With GGA-PBE, we obtain for ordered ZnS0.5Te0.5 (No. 160) (under biaxial strain of +1.6% in the (0001) plane) a mean electron effective mass of 0.13 m_e. Calculations on Al2 B1 N3 (No. 186) (P = 8 GPa) with GLLB-SC (remark: doubtful) yield a mean electron effective mass of 0.39 m_e. With PBE+U, we obtain for Ag2MnAlF7 (Ima2) a theoretical gap between filled and empty bands at the mesh's k-points, which can be wider than the band gap (0 if under 0.1 eV) of 1.66 eV. Calculations on MgSn3 (P63/mmc) (on the lattice of ZnSn3) with r2SCAN meta-GGA yield a theoretical band gap of 0.0 eV. With GGA-PBE, we obtain for CoAs (Pnma) (-3% biaxial strain in the (001) plane) a longest distance from As to its first shell of neighbours of 2.523 Å and a strain normal to the (001) plane of 3.343 %. Calculations on Cd5HgSe6 (P3m1) with GGA-PBE yield a volume of 30 Å³/atom. Calculations on HfO2 (P42/nmc) with r²SCAN0 yield a theoretical band gap of 7.4 eV. In the lab, HfO2 (phase not stated) shows a band gap of 5.6 eV. With GGA-PBEsol, we obtain for Sn3Si3P8 (P-6) a volume of 25 Å³/atom. With PBE+D3(BJ), we obtain for S4 Ti1 V1 (No. 164) a volume of 17 Å³/atom. With PET-MAD-S 1.6 (machine-learned potential), we obtain for MgZnO2 (Pmn21) (-0.8% uniaxial strain along [001]) a volume of 12 Å³/atom. Calculations on Hf1 O6 Si1 Zr1 (No. 17) (P2221 configuration, 100% heteroatomic pairs) with GGA-PBEsol yield a mean electron effective mass of 0.60 m_e. With GGA-PBE, we obtain for Na2LiClBr2 (P3m1) (-3% biaxial strain in the (0001) plane) a theoretical band gap of 4.2 eV. With GFN1-xTB (tight binding), we obtain for As2 Ga3 P1 (No. 186) a volume of 23 Å³/atom. With HSE06 hybrid DFT, we obtain for O6 Sr1 Ti2 Zr1 (No. 155) a largest spin moment on one atom of 0.633 μB. Calculations on ordered Sc0.5In0.5N (No. 141) with PET-MAD-S 1.6+D3(BJ) (machine-learned potential) yield an elastic Debye temperature of 627.9 K. With GGA-PBE, we obtain for ordered Si2.5Ge0.5C2 (No. 82) (under biaxial strain of +0.5% in the (001) plane) a volume of 12 Å³/atom. With rVV10+U, we obtain for Hf2 K1 La1 O6 (No. 38) (remark: doubtful) a mean electron effective mass of 1.30 m_e. With GGA-PBEsol, we obtain for La2Zr2O7 (Fd-3m) (+1% uniaxial strain along [111]) a volume of 14 Å³/atom. In experiments on unstrained La2Zr2O7 (Fd-3m), the volume is 14.35 Å³/atom (diffraction). With GGA-PBEsol, we obtain for ordered PdTe0.5Se1.5 (No. 4) ([001] axis strained uniaxially by +0.5%) a longest distance from Se to its first shell of neighbours of 2.660 Å and a mean transverse strain of -0.185 %. Calculations on AuScO2 (P63/mmc) (-1.5% biaxial strain in the (0001) plane) with PET-OMat-S (machine-learned potential) yield an energy relative to the unstrained cell of 3.844 meV/atom and a mean in-plane stress, positive in tension of -3.039 GPa. Calculations on ordered Mg0.8Cd0.2Te (No. 160) with MACE-MPA-0 (machine-learned potential) yield a volume of 35 Å³/atom. Calculations on C2 Mo3 N1 Ta3 (No. 143) with GGA-PBEsol yield a density of states within about 0.2 eV of the Fermi level of 0.422 states/eV per atom. Calculations on Co3 Fe1 (No. 47) with DFT-LDA yield a density of states within about 0.2 eV of the Fermi level of 0.946 states/eV per atom, a mean Fermi velocity of 3.283 10⁵ m/s, a spin polarisation near the Fermi level of -66.33 % and a largest spin moment on one atom of 2.581 μB. Calculations on Sr2RuSnO6 (I4/m) (-2.4% uniaxial strain along [100]) with MACE-MPA-0 (machine-learned potential) (remark: not the ground state) yield a volume of 13 Å³/atom. Calculations on elemental sulfur (No. 154) with HSE06@PBE yield a theoretical band gap of 2.9 eV. Experiment gives S (orthorhombic, Fddd) a band gap of 2.6 eV. With GGA-PBE, we obtain for TaNb2N3 (Cm) (remark: doubtful: it includes the strain energy of another functional's geometry) a formation energy of -1.2 eV/atom. Calculations on Co1 Cu3 (No. 47) (under biaxial strain of +2% in the (001) plane) with GGA-PBE yield a density of states within about 0.2 eV of the Fermi level of 0.913 states/eV per atom, a mean Fermi velocity of 2.883 10⁵ m/s, a spin polarisation near the Fermi level of -66.52 %, a largest spin moment on one atom of 1.615 μB, an energy relative to the unstrained cell of 8.621 meV/atom and a mean in-plane stress, positive in tension of 5.305 GPa. Calculations on O2 Se1 V2 (No. 109) with r2SCAN meta-GGA yield a theoretical band gap of 0.0 eV. With GGA-PBEsol, we obtain for As1 P1 Pt10 Tl2 (No. 47) ([100] axis strained uniaxially by -1.6%) a volume of 16 Å³/atom. With GGA-PBEsol, we obtain for Al1 Bi2 Fe1 O6 (No. 146) (under biaxial strain of -1% in the (0001) plane) (remark: not the ground state) a lattice constant a of 5.433 Å, a lattice constant c of 13.69 Å, a density of 8.498 g/cm³, a mean distance to the nearest neighbour of 1.995 Å, a shortest distance from Bi to its first shell of neighbours of 2.301 Å and a longest distance from Bi to its first shell of neighbours of 2.443 Å. Calculations on alpha-LiMgP ([110] axis strained uniaxially by +1%) with PET-OMat-S (machine-learned potential) yield a volume of 18 Å³/atom. Calculations on rocksalt zirconium(III) nitride with BLYP (remark: without LO-TO splitting) yield a highest zone-center phonon frequency of 447 cm-1.